DFT results

Within r2SCAN, Ga₂PAs (P3m1, no. 156) ((0001) in-plane biaxial strain of +3%) is found to have a length of lattice vector a of 4.048 Å, a lattice parameter c of 19.02 Å, a theoretical density of 4.528 g/cm3, a mean nearest-neighbor separation of 2.407 Å, a shortest Ga–neighbor distance in the first coordination shell of 2.363 Å and a maximum distance from Ga to its first-shell neighbors of 2.472 Å.

In the lab, unstrained NiFe (tetrataenite, P4/mmm) shows a density of 8.28 g/cm³. NiFe intermetallic (C2/m, no. 12) ((100) in-plane biaxial strain of -0.75%) was studied in PBE, where its length of lattice vector a equals 8.367 Å, its b-axis length equals 2.504 Å, its lattice parameter c equals 4.356 Å, its theoretical density equals 8.463 g/cm3, its mean nearest-neighbor separation equals 2.463 Å and its shortest Fe–neighbor distance in the first coordination shell equals 2.463 Å.

Li₄YTaO₆ (lithium yttrium tantalum oxide) (C2, no. 5) (uniaxial [100] strain of +1.6%) was studied in PBEsol, where its length of lattice vector a equals 5.369 Å, its b-axis length equals 9.112 Å, its lattice parameter c equals 5.400 Å, its theoretical density equals 5.325 g/cm3, its mean nearest-neighbor separation equals 2.043 Å and its shortest O–neighbor distance in the first coordination shell equals 1.984 Å.

SrPbTi2O6 (I4mm) was studied in PBE, where its length of lattice vector a equals 5.489 Å, its lattice parameter c equals 8.719 Å, its theoretical density equals 6.151 g/cm3, its mean nearest-neighbor separation equals 2.011 Å, its shortest O–neighbor distance in the first coordination shell equals 1.775 Å and its maximum distance from O to its first-shell neighbors equals 1.977 Å.

MoCr₂Si₆ (molybdenum chromium silicide) (C222, no. 21) ((001) in-plane biaxial strain of +1%) was studied in PBE, where its length of lattice vector a equals 4.550 Å, its b-axis length equals 7.832 Å, its lattice parameter c equals 6.406 Å, its theoretical density equals 5.360 g/cm3, its mean nearest-neighbor separation equals 2.479 Å and its shortest Mo–neighbor distance in the first coordination shell equals 2.552 Å.

K₃TaNb₂O₉ (potassium tantalum niobium oxide) (Cm, no. 8) ((100) in-plane biaxial strain of -2%) was studied in PBEsol, where its length of lattice vector a equals 5.754 Å, its b-axis length equals 5.544 Å, its lattice parameter c equals 11.72 Å, its theoretical density equals 5.580 g/cm3, its mean nearest-neighbor separation equals 2.086 Å and its shortest O–neighbor distance in the first coordination shell equals 1.884 Å.

Within PBE, In5PAs2Sb2 (Imm2) (+3% biaxial strain in the (001) plane) is found to have a length of lattice vector a of 4.605 Å, a b-axis length of 22.99 Å, a lattice parameter c of 6.115 Å, a theoretical density of 5.122 g/cm3, a mean nearest-neighbor separation of 2.705 Å and a shortest Sb–neighbor distance in the first coordination shell of 2.849 Å.

In5GaN6 (P3m1) was studied in r2SCAN, where its length of lattice vector a equals 3.491 Å, its lattice parameter c equals 16.99 Å, its theoretical density equals 6.741 g/cm3 and its mean nearest-neighbor separation equals 2.105 Å.

WMoTe4 (P21/m) (+4.5% uniaxial strain along [100]) was studied in PBE+D3(BJ), where its length of lattice vector a equals 6.579 Å, its b-axis length equals 3.438 Å, its lattice parameter c equals 13.25 Å, its theoretical density equals 8.792 g/cm3, its mean nearest-neighbor separation equals 2.735 Å and its shortest Mo–neighbor distance in the first coordination shell equals 2.700 Å.

GeSi₃ (Pmn2₁, no. 31) ((010) in-plane biaxial strain of -1.5%) was studied in PBEsol, where its length of lattice vector a equals 3.824 Å, its b-axis length equals 7.822 Å, its lattice parameter c equals 5.400 Å, its theoretical density equals 3.226 g/cm3, its mean nearest-neighbor separation equals 2.345 Å and its shortest Ge–neighbor distance in the first coordination shell equals 2.365 Å.

When unstrained Cs3TiF7 (P4/mbm) is measured, a = 8.473, c = 6.313 Å (diffraction). Cs₃TiF₇ (cesium titanium fluoride) (P4/mbm, no. 127) ((001) in-plane biaxial strain of -1.2%) was studied in PBE, where its length of lattice vector a equals 8.560 Å, its lattice parameter c equals 6.428 Å, its theoretical density equals 4.087 g/cm3, its mean nearest-neighbor separation equals 2.327 Å, its shortest Ti–neighbor distance in the first coordination shell equals 1.887 Å and its maximum distance from Ti to its first-shell neighbors equals 1.892 Å.

Within r2SCAN, RuGe₂ (ruthenium germanide) (Cmce, no. 64) ((001) in-plane biaxial strain of +2%) is found to have a length of lattice vector a of 12.06 Å, a b-axis length of 5.839 Å, a lattice parameter c of 5.578 Å, a theoretical density of 8.332 g/cm3, a mean nearest-neighbor separation of 2.538 Å and a shortest Ge–neighbor distance in the first coordination shell of 2.478 Å.